{"formula": "Zn₂Sr₃Ba", "sg": "#99", "case": "uniaxial [001] strain of +2%", "xc": "DFT (PBEsol)", "lowest q = 0 optical phonon frequency ν_opt (minus sign if imaginary) [cm⁻¹]": 30.39}
{"formula": "In₂MoTi₃", "sg": "#123", "xc": "PET-MAD-S 1.6 (machine-learned potential)", "ΔHf [eV atom⁻¹]": -0.2}
{"formula": "MgRuNi2C", "sg": "P4/mmm", "xc": "DFT (PBEsol)", "remark": "without LO-TO splitting", "highest optical phonon frequency at Γ [cm⁻¹]": 570}
{"formula": "Ti₄PbO₉", "sg": "#5", "xc": "DFT (PBEsol)", "electron effective mass m* [m_e]": 3.89}
{"formula": "Cd₈S₃SeTe₄", "sg": "#156", "xc": "EV93", "electron effective mass m* [m_e]": 0.14}
{"formula": "silver thiophosphate", "sg": "#31", "case": "-1% (100) biaxial strain", "xc": "HISS", "calculated direct band gap [eV]": 2.902, "lab value": "unstrained Ag3PS4 (Pmn21): band gap = 2.43 eV (powder, diffuse reflectance)"}
{"formula": "YSc3Ga2N6", "sg": "P2/m", "xc": "SevenNet-0+D3(BJ) (machine-learned potential)", "ΔHf [eV atom⁻¹]": -1.4}
{"formula": "SnGaAuPd₂", "sg": "#156", "xc": "MACE-MPA-0 (machine-learned potential)", "lowest q = 0 optical phonon frequency ν_opt (minus sign if imaginary) [cm⁻¹]": 44.15}
{"formula": "LaAlGe", "sg": "P6/mmm", "xc": "DFT (PBEsol)", "phonon-limited basal-plane resistivity at 300 K [μΩ cm]": 50.47, "phonon contribution to the c-axis resistivity at 300 K [μΩ cm]": 62.60, "λe-ph": 0.496, "conduction-electron mean free path at 300 K [nm]": 5.479, "lab value": "LaAlGe (body-centred tetragonal, LaPtSi type, I41md): resistivity = 68 μΩ cm (single crystal, 300 K)"}
{"formula": "CoRuVSi₃", "sg": "#160", "case": "+1% (0001) biaxial strain", "xc": "r2SCAN+rVV10", "DOS within ~0.2 eV of EF [states/eV per atom]": 0.680, "average in-plane stress (tensile positive) [GPa]": 3.071}
{"formula": "InLiRbCsH₆", "sg": "#156", "xc": "mBEEF", "remark": "doubtful: the cell isn't fully relaxed", "ΔHf [eV atom⁻¹]": -0.2}
{"formula": "TbCo2B2", "sg": "I4/mmm", "xc": "MACE-MPA-0 (machine-learned potential)", "remark": "not the ground state", "cell volume per atom [Å^3/atom]": 12}
{"formula": "SrOBr", "sg": "#12", "case": "at 3 gigapascals", "xc": "rVV10", "calculated direct band gap [eV]": 2.399}
{"formula": "CoSc₃", "sg": "#194", "xc": "HSE06 hybrid DFT", "remark": "doubtful: it relaxed to a cell whose proportions differ from the given one's by over 8%", "DOS within ~0.2 eV of EF [states/eV per atom]": 0.629}
{"formula": "lithium hexafluoroarsenate", "sg": "#12", "xc": "DFT (PBEsol)", "electron effective mass m* [m_e]": 1.18}
{"formula": "BiNi₄In₄Sb₃", "sg": "#215", "xc": "r2SCAN-L", "DOS within ~0.4 eV of EF [states/eV per atom]": 0.436}
{"formula": "AlZnHf₄C₂", "sg": "#187", "xc": "r2SCAN meta-GGA", "mass density [g/cm^3]": 10.49, "mean nearest-neighbour distance [angstrom]": 2.443, "cell length a [angstrom]": 3.261, "lattice parameter c [angstrom]": 14.27, "mean bond length between the C site and its 6 nearest neighbours [angstrom]": 2.264}
{"formula": "ThLi₂Rb₂O₄", "sg": "#12", "xc": "DFT (PBEsol)", "low-frequency dielectric constant": 14}
{"formula": "c-zirconium(IV) nitride", "xc": "PET-OMat-S (machine-learned potential)", "remark": "without LO-TO splitting", "highest optical phonon frequency at Γ [cm⁻¹]": 636}
{"formula": "Zr₂NbCN₂", "sg": "#44", "case": "lattice fixed to that of HfZr₂CN₂", "xc": "PBEsol+DMFT", "largest persistent d-electron local moment in the paramagnet [μB]": 0.115, "maximum instantaneous local moment of a d shell [μB]": 1.639, "quasiparticle mass enhancement": 1.062}
{"formula": "HgAg₂SiTeSe₃", "sg": "#31", "xc": "r2SCAN meta-GGA", "cell volume per atom [Å^3/atom]": 27}
{"formula": "Al₂SiTe", "sg": "#122", "xc": "r2SCAN meta-GGA", "remark": "without LO-TO splitting", "highest optical phonon frequency at Γ [cm⁻¹]": 471}
{"formula": "L12 TaCo3", "sg": "Pm-3m", "case": "+1.5% biaxial strain in the (001) plane", "xc": "EAM (force field)", "remark": "without LO-TO splitting", "highest optical phonon frequency at Γ [cm⁻¹]": 283}
{"formula": "Mo2Si", "sg": "I4/mcm", "case": "on the lattice of Ta2Si", "xc": "r2SCAN+SOC", "DOS within ~0.2 eV of EF [states/eV per atom]": 0.820}
{"formula": "AuSbO₄", "sg": "#15", "xc": "r2SCAN meta-GGA", "Debye temperature from elastic wave velocities [K]": 252.8}
{"formula": "InPd₂Cu", "sg": "#225", "xc": "HISS", "DOS within ~0.2 eV of EF [states/eV per atom]": 0.305, "average Fermi velocity [10⁵ m/s]": 10.71}
{"formula": "Al₂Mn", "sg": "#191", "xc": "DFT (PBEsol)", "remark": "not the ground state", "cell volume per atom [Å^3/atom]": 13}
{"formula": "Zr2SSe2Te", "sg": "Pm", "case": "+0.8% uniaxial strain along [001]", "xc": "DFT-LDA", "DOS within ~0.2 eV of EF [states/eV per atom]": 0.165, "energy relative to the unstrained structure [meV atom⁻¹]": 0.507, "tension-positive uniaxial stress [GPa]": 0.799}
{"formula": "AlGa₄P₃As₂", "sg": "#160", "xc": "HSE06 hybrid DFT", "calculated direct band gap [eV]": 2.048}
{"formula": "Ni₂CuCo", "sg": "#10", "xc": "MACE-MPA-0 (machine-learned potential)", "ΔHf [eV atom⁻¹]": 0.1}
{"formula": "A15 Nb₃Te", "xc": "HSE06 hybrid DFT", "DOS within ~0.2 eV of EF [states/eV per atom]": 0.478}
{"formula": "YLiTe₂", "sg": "#141", "xc": "DFT (PBEsol)", "C13 [GPa]": 14.45, "C33 [GPa]": 64.97, "C44 [GPa]": 18.38, "Poisson's ratio νH in the Hill approximation": 0.247, "polycrystalline longitudinal sound velocity [km s⁻¹]": 3.770, "transverse sound velocity vt of the polycrystalline aggregate [km s⁻¹]": 2.186}